Simulation summary

compound & space group & system & method & remark & result & observed \\
\hline
TaNbSe & P4/nmm & - & r2SCAN+D3(BJ) & - & lattice constant a 3.371 Å; lattice constant c 9.840 Å; density 10.48 g/cm³; mean distance to the nearest neighbour 2.707 Å; mean distance from Ta to its 13 nearest neighbours 3.007 Å; mean distance from Nb to its 13 nearest neighbours 2.993 Å & - \\
Mg$_2$ScNbO$_6$ & #146 & - & r2SCAN & - & lattice constant a 5.202 Å; lattice constant c 14.05 Å; density 4.275 g/cm³; mean distance to the nearest neighbour 1.987 Å & - \\
Ta$_3$NbTi$_2$C$_6$ & #156 & - & r2SCAN & - & lattice constant a 3.131 Å; lattice constant c 15.31 Å; density 10.27 g/cm³; mean distance to the nearest neighbour 2.205 Å & - \\
Ba3Au2Zn2As4 & P-3m1 & -1.5% uniaxial strain along [1-100] & r2SCAN & - & lattice constant a 4.435 Å; lattice constant c 16.71 Å; density 7.142 g/cm³; mean distance to the nearest neighbour 2.775 Å; shortest distance from As to its first shell of neighbours 2.548 Å; longest distance from As to its first shell of neighbours 2.673 Å & - \\
TaVGa & #74 & - & r2SCAN & - & lattice constant a 4.945 Å; lattice constant b 5.049 Å; lattice constant c 7.255 Å; density 11.06 g/cm³; mean distance to the nearest neighbour 2.639 Å & - \\
MoO$_3$-II & - & +3% (001) biaxial strain & r2SCAN+rVV10 & - & lattice constant a 4.023 Å; lattice constant b 3.787 Å; lattice constant c 6.829 Å; density 4.746 g/cm³; mean distance to the nearest neighbour 1.763 Å; shortest distance from O to its first shell of neighbours 1.672 Å & MoO3 (P21/m): a = 3.954, b = 3.687, c = 7.095 Å (on the paper's own axes); unstrained MoO3 (Pnma): density 4.7 g/cm³ (given as relative density) \\
SnHgS$_2$ & #156 & under uniaxial strain of +1.5% in the [11$\bar{2}$0] direction & HSE06 & - & lattice constant a 3.660 Å; lattice constant c 10.43 Å; density 5.224 g/cm³; mean distance to the nearest neighbour 2.829 Å; shortest distance from Sn to its first shell of neighbours 2.552 Å; longest distance from Sn to its first shell of neighbours 2.578 Å & - \\
YBaCuFeO5 & P4mm & +1% uniaxial strain along [001] & r2SCAN & not the ground state & lattice constant a 3.859 Å; lattice constant c 7.829 Å; density 6.061 g/cm³; mean distance to the nearest neighbour 2.068 Å; shortest distance from O to its first shell of neighbours 1.835 Å; longest distance from O to its first shell of neighbours 1.998 Å & unstrained YBaCuFeO5 (P4mm): a = 3.86, c = 7.64 Å \\
TiRhCu$_2$ & #139 & - & r2SCAN & - & lattice constant a 3.567 Å; lattice constant c 8.156 Å; density 8.893 g/cm³; mean distance to the nearest neighbour 2.522 Å & - \\
MgLa$_2$N$_2$ & #69 & - & r2SCAN & - & lattice constant a 5.321 Å; lattice constant b 5.325 Å; lattice constant c 13.77 Å; density 5.620 g/cm³; mean distance to the nearest neighbour 2.322 Å; mean distance from Mg to its 2 nearest neighbours 2.225 Å & - \\
tetragonal SrC$_2$ & #139 & -1.2% (110) biaxial strain & HSE06 & - & lattice constant a 4.096 Å; lattice constant c 6.713 Å; density 3.293 g/cm³; mean distance to the nearest neighbour 1.744 Å; shortest distance from C to its first shell of neighbours 1.250 Å; longest distance from C to its first shell of neighbours 1.250 Å & unstrained SrC2 (I4/mmm): a = 4.11 Å, density 3.19 g/cm³ (pycnometry) \\
In$_2$Te & #63 & -1% (100) biaxial strain & r2SCAN & - & lattice constant a 4.431 Å; lattice constant b 13.01 Å; lattice constant c 6.311 Å; density 6.522 g/cm³; mean distance to the nearest neighbour 3.078 Å; shortest distance from Te to its first shell of neighbours 3.064 Å & unstrained In2Te (phase not stated): density 6.47 g/cm³ \\
KNa$_4$CuO$_2$Se & #123 & under uniaxial strain of +1.5% in the [001] direction & r2SCAN & - & lattice constant a 4.609 Å; lattice constant c 8.843 Å; density 2.702 g/cm³; mean distance to the nearest neighbour 2.285 Å; shortest distance from Cu to its first shell of neighbours 1.788 Å; longest distance from Cu to its first shell of neighbours 1.788 Å & - \\
Na3InI2Cl4 & P-1 & - & HSE06 & - & lattice constant a 7.244 Å; lattice constant b 7.301 Å; lattice constant c 7.368 Å; density 3.203 g/cm³; mean distance to the nearest neighbour 2.699 Å; shortest distance from Cl to its first shell of neighbours 2.569 Å & - \\
FeMn4 & I4/m & - & PBEsol & - & lattice constant a 5.550 Å; lattice constant c 3.429 Å; density 8.666 g/cm³; mean distance to the nearest neighbour 2.428 Å; shortest distance from Mn to its first shell of neighbours 2.420 Å; longest distance from Mn to its first shell of neighbours 2.505 Å & - \\
ZrTiNi2Ge4 & P4mm & at 10 GPa & r2SCAN & - & lattice constant a 3.670 Å; lattice constant c 8.517 Å; density 7.919 g/cm³; mean distance to the nearest neighbour 2.494 Å; shortest distance from Ti to its first shell of neighbours 2.669 Å; longest distance from Ti to its first shell of neighbours 2.773 Å & - \\
Na$_3$TeF & #221 & - & r2SCAN & - & lattice constant a 4.668 Å; density 3.520 g/cm³; mean distance to the nearest neighbour 2.527 Å; shortest distance from F to its first shell of neighbours 2.334 Å; longest distance from F to its first shell of neighbours 2.334 Å & a = 4.703 Å (powder, X-ray diffraction) \\
Sr$_2$MgTeO$_6$ & #12 & - & r2SCAN & - & lattice constant a 9.693 Å; lattice constant b 5.596 Å; lattice constant c 5.630 Å; density 5.646 g/cm³; mean distance to the nearest neighbour 2.063 Å; β of the conventional cell 125.4 ° & - \\
HfW2TiSi4 & Pm & - & r2SCAN & - & lattice constant a 4.878 Å; lattice constant b 4.015 Å; lattice constant c 6.132 Å; density 9.766 g/cm³; mean distance to the nearest neighbour 2.540 Å; β of the conventional cell 90.81 ° & - \\
Ca6InGaO2 & Fm-3m & - & r2SCAN & - & lattice constant a 9.631 Å; density 3.398 g/cm³; mean distance to the nearest neighbour 2.607 Å; shortest distance from Ca to its first shell of neighbours 2.408 Å; longest distance from Ca to its first shell of neighbours 2.408 Å & - \\
Al$_5$P$_2$AsN$_2$ & #119 & at a pressure of 1.5 GPa & r2SCAN & - & lattice constant a 3.617 Å; lattice constant c 24.25 Å; density 3.138 g/cm³; mean distance to the nearest neighbour 2.152 Å; shortest distance from Al to its first shell of neighbours 1.964 Å; longest distance from Al to its first shell of neighbours 2.369 Å & - \\
SrCaZnAs$_2$ & #36 & - & r2SCAN & - & lattice constant a 4.272 Å; lattice constant b 16.62 Å; lattice constant c 7.063 Å; density 4.541 g/cm³; mean distance to the nearest neighbour 2.746 Å; mean distance from As to its 2 nearest neighbours 2.601 Å & - \\
Pb$_4$Se$_2$STe & #8 & under uniaxial strain of +2% in the [001] direction & HSE06 & - & lattice constant a 14.50 Å; lattice constant b 4.377 Å; lattice constant c 7.752 Å; density 7.869 g/cm³; mean distance to the nearest neighbour 2.976 Å; shortest distance from S to its first shell of neighbours 2.854 Å & - \\
GaAl$_3$As$_2$PSb & #6 & +1% (001) biaxial strain & HSE06 & - & lattice constant a 7.118 Å; lattice constant b 4.106 Å; lattice constant c 7.032 Å; density 3.890 g/cm³; mean distance to the nearest neighbour 2.458 Å; shortest distance from As to its first shell of neighbours 2.460 Å & - \\
MgGeN$_2$ & #166 & - & r2SCAN & - & lattice constant a 2.960 Å; lattice constant c 14.86 Å; density 5.518 g/cm³; mean distance to the nearest neighbour 2.075 Å; shortest distance from Ge to its first shell of neighbours 2.037 Å; longest distance from Ge to its first shell of neighbours 2.037 Å & MgGeN2 (Pna21): density 4.41 g/cm³ (X-ray density, X-ray powder diffraction) \\
1T-SiTe2 & P-3m1 & +1.2% biaxial strain in the (0001) plane & r2SCAN+rVV10 & - & lattice constant a 3.830 Å; lattice constant c 6.702 Å; density 5.525 g/cm³; mean distance to the nearest neighbour 2.728 Å; shortest distance from Si to its first shell of neighbours 2.728 Å; longest distance from Si to its first shell of neighbours 2.728 Å & unstrained SiTe2 (phase not stated): density 4.39 g/cm³ \\
Sc2Co3Ga & R-3m & +1% uniaxial strain along [1-100] & r2SCAN & - & lattice constant a 5.040 Å; lattice constant c 11.46 Å; density 6.691 g/cm³; mean distance to the nearest neighbour 2.526 Å; shortest distance from Ga to its first shell of neighbours 2.398 Å; longest distance from Ga to its first shell of neighbours 2.398 Å & - \\
CaCl$_2$ & #136 & - & r2SCAN & - & lattice constant a 6.409 Å; lattice constant c 4.171 Å; density 2.151 g/cm³; mean distance to the nearest neighbour 2.745 Å & CaCl2 (hydrophilite, Pnnm): density 2.15 g/cm³ \\
Li4ZrS4 & I-42m & - & HSE06 & - & lattice constant a 6.007 Å; lattice constant c 10.99 Å; density 2.071 g/cm³; mean distance to the nearest neighbour 2.437 Å & - \\
VWCN & #156 & - & r2SCAN & - & lattice constant a 2.839 Å; lattice constant c 5.488 Å; density 11.31 g/cm³; mean distance to the nearest neighbour 2.128 Å; shortest distance from N to its first shell of neighbours 2.134 Å; longest distance from N to its first shell of neighbours 2.153 Å & - \\
LaCoPoO$_6$ & #149 & +1.5% (0001) biaxial strain & r2SCAN & - & lattice constant a 5.268 Å; lattice constant c 5.168 Å; density 6.722 g/cm³; mean distance to the nearest neighbour 1.990 Å; shortest distance from La to its first shell of neighbours 2.456 Å; longest distance from La to its first shell of neighbours 2.456 Å & - \\
Ba$_2$InO$_3$Br & #129 & +1% (001) biaxial strain & r2SCAN & - & lattice constant a 4.303 Å; lattice constant c 15.44 Å; density 6.009 g/cm³; mean distance to the nearest neighbour 2.442 Å; shortest distance from In to its first shell of neighbours 2.081 Å; longest distance from In to its first shell of neighbours 2.178 Å & - \\